With PBE0, we obtain for Cs₂AgF₄ (Cmce) a net spin moment of 0.1 μB/atom. As measured, it has a saturation moment per atom of 0.1286 μB (saturation magnetization).
With r2SCAN+D3, we obtain for Sr₂(VO)₃(SeO₃)₅ (Pnma) (remark: in its own antiferromagnetic order) a net spin moment of 0.0 μB/atom.
With BLYP, we obtain for Cu₂MnAl Heusler alloy (Fm3̄m) a net spin moment of 0.9 μB/atom. In experiments on it, the saturation moment per atom is 1.03 μB (Heusler, 0 K).
With B3LYP, we obtain for O'3-sodium nickel oxide (C2/m) a net spin moment of 0.2 μB/atom.
With r2SCAN+D3, we obtain for rhombohedral titanium trifluoride (R3̄c) a net spin moment of 0.2 μB/atom.
Calculations on sursassite (Mn₂Al₃Si₃O₁₁(OH)₃) with HSE06+D3 (remark: D3 may have made this false; in its own antiferromagnetic order) yield a net spin moment of 0.0 μB/atom.
With revPBE+D3, we obtain for Sc₃CrO₆ (R3̄) (remark: in its own antiferromagnetic order) a net spin moment of 0.0 μB/atom.
Calculations on α-ferric oxide (R3̄c) with r2SCAN+D3 (remark: in its own antiferromagnetic order) yield a net spin moment of 0.0 μB/atom. When it is measured, the saturation moment per atom is 0.002 μB (α (hematite), in a saturating field, along perpendicular to [111], weak ferromagnetic moment of canted antiferromagnet).
Calculations on gamma′-tetrairon nitride (Pm3̄m) with PBE+D3 yield a net spin moment of 1.9 μB/atom. When Fe4N (Pm-3m) is measured, the saturation moment per atom is 1.78 μB (0 K, absolute saturation).
With r2SCAN+D4, we obtain for CeCu₂Si₂ (I4/mmm) (remark: in its own antiferromagnetic order) a net spin moment of 0.0 μB/atom.
With RPBE, we obtain for monoclinic chromium(II) sulfide (remark: in its own antiferromagnetic order) a net spin moment of 0.0 μB/atom.
With BLYP, we obtain for tenorite (cupric oxide) a net spin moment of 0.0 μB/atom.